Calculated properties

Within DFT (r2SCAN), substitutional Al on the In site in In2Mg5Sr [Immm, #71] (1/6 substitution) is found to have a lattice parameter a of 4.570 Å, a unit-cell parameter b of 8.495 Å, a unit-cell edge length c of 10.89 Å, an average bond length at the dopant site (7 nearest neighbors) of 2.894 Å and a relative change in mean atomic volume of -0.939 %.
Within DFT (r2SCAN), substitutional N on the O site in VOF2 [P21/c, #14] (1/8 substitution) is found to have a lattice parameter a of 5.265 Å, a unit-cell parameter b of 5.099 Å, a unit-cell edge length c of 7.430 Å, a d_avg (doped site to nearest atom) of 1.559 Å and a relative change in mean atomic volume of 1.076 %.
Sm3AlC [Pm-3m] was studied in DFT (PBEsol), where its lattice parameter a equals 4.940 Å.
tetragonal RuNb was studied in DFT (r2SCAN), where its lattice parameter a equals 3.052 Å, its unit-cell edge length c equals 3.387 Å, its density ρ equals 10.21 g cm⁻³, its nearest-neighbor distance averaged over all atoms equals 2.743 Å and its average distance from Nb to its 14 nearest neighbors equals 2.924 Å. When RuNb (P4/mmm) is measured, a = 3.053, c = 3.408 Å (diffraction).
Within r2SCAN+rVV10, Al substituting for W (10-fold site) in NbWS3Te [Pmm2] (1 in 4) is found to have a lattice parameter a of 3.264 Å, a unit-cell parameter b of 13.01 Å, a unit-cell edge length c of 5.899 Å, an average bond length at the dopant site (2 nearest neighbors) of 2.293 Å and a relative change in mean atomic volume of 0.149 %.
Within DFT (r2SCAN), NbLi8O6 [R-3, #148] is found to have a lattice parameter a of 5.400 Å and a unit-cell edge length c of 15.31 Å.
Sn3Zn4SiP8 [C2, #5] was studied in DFT (r2SCAN), where its lattice parameter a equals 7.889 Å, its unit-cell parameter b equals 11.12 Å, its unit-cell edge length c equals 7.892 Å, its density ρ equals 4.289 g cm⁻³, its nearest-neighbor distance averaged over all atoms equals 2.358 Å and its angle β between the conventional lattice vectors a and c equals 90.01 °.
Substitutional Mo on the Rh site in A15 RhNb3 (1/8 substitution) was studied in DFT (r2SCAN), where its lattice parameter a equals 5.156 Å, its average bond length at the dopant site (12 nearest neighbors) equals 2.879 Å and its relative change in mean atomic volume equals 0.424 %.
Within DFT (r2SCAN), Sc substituting for Zr in MgLa2ZrO6 [P21/c] (1 in 4) is found to have a lattice parameter a of 5.665 Å, a unit-cell parameter b of 5.774 Å, a unit-cell edge length c of 9.832 Å, an average bond length at the dopant site (6 nearest neighbors) of 2.097 Å and a relative change in mean atomic volume of -0.542 %.
Within DFT (r2SCAN), substitutional Ge on the Sn site (site 2 of 3) in Sn2Si3 [I-4m2, #119] (1/12 substitution) is found to have a lattice parameter a of 4.141 Å, a unit-cell edge length c of 29.45 Å, an average bond length at the dopant site (4 nearest neighbors) of 2.441 Å and a relative change in mean atomic volume of -1.595 %.
Within DFT (PBEsol), Sn2Ag4La3Ge2 [C2/m, #12] is found to have a lattice parameter a of 8.488 Å, a unit-cell parameter b of 15.27 Å and a unit-cell edge length c of 4.614 Å.
Within DFT (r2SCAN), substitutional Au on the Cd site in CdNa2Ge2S6 [Cc, #9] (1/4 substitution) is found to have a lattice parameter a of 7.320 Å, a unit-cell parameter b of 12.65 Å, a unit-cell edge length c of 11.65 Å, an average bond length at the dopant site (4 nearest neighbors) of 2.493 Å and a relative change in mean atomic volume of -0.600 %.
La8As3P3N [R-3m, #166] was studied in DFT (r2SCAN), where its lattice parameter a equals 8.505 Å and its unit-cell edge length c equals 21.02 Å.
Substitutional Mg on the Sb site (next to 6 Se) in ScSbSe2Te [P1, #1] (1/6 substitution) was studied in rVV10, where its lattice parameter a equals 4.018 Å, its unit-cell parameter b equals 7.126 Å, its unit-cell edge length c equals 10.02 Å, its average bond length at the dopant site (6 nearest neighbors) equals 2.813 Å and its relative change in mean atomic volume equals -2.137 %.
Within DFT (r2SCAN), In7AlP7As [Pm] is found to have a lattice parameter a of 7.195 Å, a unit-cell parameter b of 4.154 Å and a unit-cell edge length c of 13.79 Å.
AlBa2Te4 [P21/m, #11] was studied in DFT (r2SCAN), where its lattice parameter a equals 8.146 Å, its unit-cell parameter b equals 6.805 Å and its unit-cell edge length c equals 9.920 Å.
Ag2Ba4O [P21/m, #11] was studied in DFT (r2SCAN), where its lattice parameter a equals 7.765 Å, its unit-cell parameter b equals 8.071 Å and its unit-cell edge length c equals 9.289 Å.
Ga5As3Se3 [Pmm2, #25] was studied in hybrid DFT (HSE06), where its lattice parameter a equals 3.962 Å, its unit-cell parameter b equals 11.87 Å, its unit-cell edge length c equals 5.680 Å, its density ρ equals 5.040 g cm⁻³, its nearest-neighbor distance averaged over all atoms equals 2.417 Å and its average distance from As to its 4 nearest neighbors equals 2.454 Å.
Within hybrid DFT (HSE06), O substituting for F in RbScHgF6 [P312] (5.56% O) is found to have a lattice parameter a of 5.920 Å, a unit-cell edge length c of 5.854 Å and a relative change in mean atomic volume of 0.795 %.
Substitutional Zr on the Nb site in NbSi2 [P3112, #151] (1/9 substitution) was studied in DFT (r2SCAN), where its lattice parameter a equals 4.814 Å, its unit-cell edge length c equals 6.613 Å, its average bond length at the dopant site (10 nearest neighbors) equals 2.753 Å and its relative change in mean atomic volume equals 1.396 %.
Substitutional O on the N site (next to 2 Hf and 4 Ti) in Ti3HfC2N2 [Pmmm, #47] (x_O = 25%) was studied in DFT (r2SCAN), where its lattice parameter a equals 3.113 Å, its unit-cell parameter b equals 4.324 Å, its unit-cell edge length c equals 6.243 Å, its average bond length at the dopant site (6 nearest neighbors) equals 2.289 Å and its relative change in mean atomic volume equals 0.522 %.
Within DFT (PBEsol), substitutional P on the O site (site 4 of 4) in beta-TaLi3O4 (1/16 substitution) is found to have a lattice parameter a of 8.931 Å, a unit-cell parameter b of 8.686 Å, a unit-cell edge length c of 9.314 Å, an average bond length at the dopant site (6 nearest neighbors) of 2.392 Å and a relative change in mean atomic volume of 8.016 %.
Within DFT (r2SCAN), Al3CuAg [P-3m1, #164] is found to have a lattice parameter a of 4.221 Å, a unit-cell edge length c of 10.44 Å, a density ρ of 5.204 g cm⁻³, a nearest-neighbor distance averaged over all atoms of 2.510 Å and a shortest interatomic distance of 2.436 Å.
Within DFT (r2SCAN), substitutional Cd on the Mg site in Au2YMg [Fm-3m, #225] (1/8 substitution) is found to have a lattice parameter a of 6.899 Å, an average bond length at the dopant site (8 nearest neighbors) of 3.055 Å and a relative change in mean atomic volume of 0.163 %.
Within hybrid DFT (HSE06), zincblende BeTe is found to have a lattice parameter a of 5.630 Å, a density ρ of 5.085 g cm⁻³, a nearest-neighbor distance averaged over all atoms of 2.438 Å and an average distance from Be to its 4 nearest neighbors of 2.438 Å. Measurements on it find a = 5.627 Å (B3) and a density of 5.09 g/cm³.
Within DFT (r2SCAN), RbSbTe2 [R-3m, #166] is found to have a lattice parameter a of 4.509 Å and a unit-cell edge length c of 25.73 Å.
Within DFT (r2SCAN), Ni6Zn2C [Fm-3m] is found to have a lattice parameter a of 7.226 Å.
Substitutional S on the O site (6-fold site) in TiNaCsO3 [Cmcm, #63] (1/18 substitution) was studied in hybrid DFT (HSE06), where its lattice parameter a equals 5.983 Å, its unit-cell parameter b equals 13.09 Å, its unit-cell edge length c equals 5.562 Å, its d_avg (doped site to nearest atom) equals 2.281 Å and its relative change in mean atomic volume equals 13.77 %.
Within DFT (r2SCAN), Ag3PO4 [P-1, #2] is found to have a lattice parameter a of 4.943 Å, a unit-cell parameter b of 5.573 Å and a unit-cell edge length c of 9.321 Å.
Within DFT (r2SCAN), substitutional Ca on the Pd site in L12 Pd3Fe [Pm-3m, #221] (1/24 substitution) is found to have a lattice parameter a of 3.888 Å, an average bond length at the dopant site (12 nearest neighbors) of 2.825 Å and a relative change in mean atomic volume of 2.099 %.
Within DFT (r2SCAN), TaVC2 [P4mm, #99] is found to have a lattice parameter a of 3.064 Å and a unit-cell edge length c of 13.02 Å.
Substitutional Cd on the Ni site (site 2 of 2) in Ni2MgSbO6 [R3, #146] (1/8 substitution) was studied in DFT (r2SCAN), where its lattice parameter a equals 5.104 Å, its unit-cell edge length c equals 13.94 Å, its average bond length at the dopant site (6 nearest neighbors) equals 2.266 Å and its relative change in mean atomic volume equals 2.733 %.